Calculated properties

| compound | symmetry | case | method | remark | result | measured |
|---|---|---|---|---|---|---|
| Tl2FeSe2 | Ibam | - | GGA-PBEsol | not the ground state; doubtful: it relaxed to a cell whose proportions differ from the given one's by over 8% | total magnetic moment per atom 0.70 μB per atom | - |
| MgSc₂SiSe₆ | R3̄ | - | GGA-PBEsol | - | directionally averaged hole effective mass (harmonic mean) 0.189 m0; arithmetic mean of the Voigt and Reuss shear moduli 26.51 GPa; Hill Young's modulus E_H 67.37 GPa; elastic constant C11 77.13 GPa; elastic constant C12 25.69 GPa | - |
| manganese antimonide | Cmcm | - | LDA | - | total magnetic moment per atom 1.29 μB per atom | MnSb (P63/mmc): saturation moment per atom = 1.76 μB (extrapolated to 0 K) |
| TiNb₁₁ | Cmmm | -3% axial strain in the [100] direction | r²SCAN | doubtful: the k-mesh, or the interpolation on it, may be too coarse | shortest Nb nearest-neighbour distance 2.793 Å | - |
| CH6F6N3P | R-3m | - | HISS | - | calculated minimum vertical band gap 8.160 eV | - |
| W₂MoS₄Te₂ | Cm | +2% axial strain in the [010] direction | HSE06+D3(BJ) | - | calculated band gap 1.22 eV | - |
| manganese silicon nitride | P6₃/mmc | - | HISS | not the ground state; doubtful | calculated band gap 0.35 eV | MnSiN2 (Pna21): band gap = 3.5 eV (powder, diffuse reflectance) |
| C₆H₈Br₂N₂Ni | P2/c | - | M06-2X | - | calculated band gap 7.22 eV | - |
| TiCrN | P4/nmm | - | SCAN | doubtful: it includes the strain energy of another functional's geometry | formation energy -1.29 eV per atom | - |
| VMoNi8 | P4/m | +1.6% uniaxial strain along [100] | AM05 | - | near-Fermi-level density of states (DOS, window half-width ≈ 0.2 eV) 1.171 states/eV per atom | - |
| chalcopyrite cadmium tin arsenide | - | +0.75% (110) biaxial strain | r²SCAN | - | reflectance at 589 nm 37.78 %; index of refraction at 589 nm 3.336; extinction coefficient at 589 nm 1.626; index of refraction at 193 nm 1.286; extinction coefficient at 193 nm 2.233 | unstrained CdSnAs2 (I-42d): refractive index = 3.7 (experimental value quoted from a compilation) |
| Hf₃Ru₄Zn | R3̄m | +3% (0001) biaxial strain | AM05 | - | calculated band gap 0.00 eV | - |
| HgZnO2 | R-3m | - | SevenNet-0 (machine-learned potential) | - | volume per atom 14.2 A^3/atom | - |
| Mg₄ZnSSe₄ | P1 | -2% axial strain in the [001] direction | GGA-PBEsol | - | average electron effective mass 0.18 m0 | - |
| VRu₅ZrN₇ | R3m | - | r²SCAN | - | total magnetic moment per atom 0.21 μB per atom | - |
| Y₃Co₂In₃ | P6̄2m | - | GGA-PBEsol | doubtful: the k-mesh, or the interpolation on it, may be too coarse | lattice constant a 7.258 Å; c 3.699 Å | - |
| wolframite-type InVO4 | P2/c | +2% biaxial strain in the (100) plane, other dimensions held | optB88-vdW | - | directionally averaged hole effective mass (harmonic mean) 1.218 m0 | - |
| Mn₃Pt | Pm3̄m | magnetic configuration: parallel | TM | doubtful: the cell isn't fully relaxed | total magnetic moment per atom 0.71 μB per atom | - |
| Ni2AgCu5 | C2/m | +2% biaxial strain in the (010) plane, other dimensions held | GGA-PBEsol | - | total magnetic moment per atom 0.02 μB per atom | - |
| SrLaAgSe3 | C2/m | +1.5% biaxial strain in the (010) plane | GGA-PBEsol | - | E_strain 2.938 meV per atom; ⟨σ_∥⟩ (tension positive) 1.169 GPa | - |
| Sr₃Cu₂Fe₂O₅Se₂ | I4/mmm | - | GGA-PBEsol | - | lattice constant a 3.887 Å; c 26.69 Å; mass density 6.092 g/cm³; mean nearest-neighbor separation 2.221 Å | - |
| MgHgMn₂Te₄ | R3m | - | MACE-MPA-0 (machine-learned potential) | not the ground state | volume per atom 34.4 A^3/atom | - |
| SnSe2 | R-3m | on the lattice of ZrSe2 | LDA | - | incompressibility 37 GPa | - |
| NbAu3Zn2 | P4/mmm | - | r²SCAN | - | volume per atom 16.3 A^3/atom | - |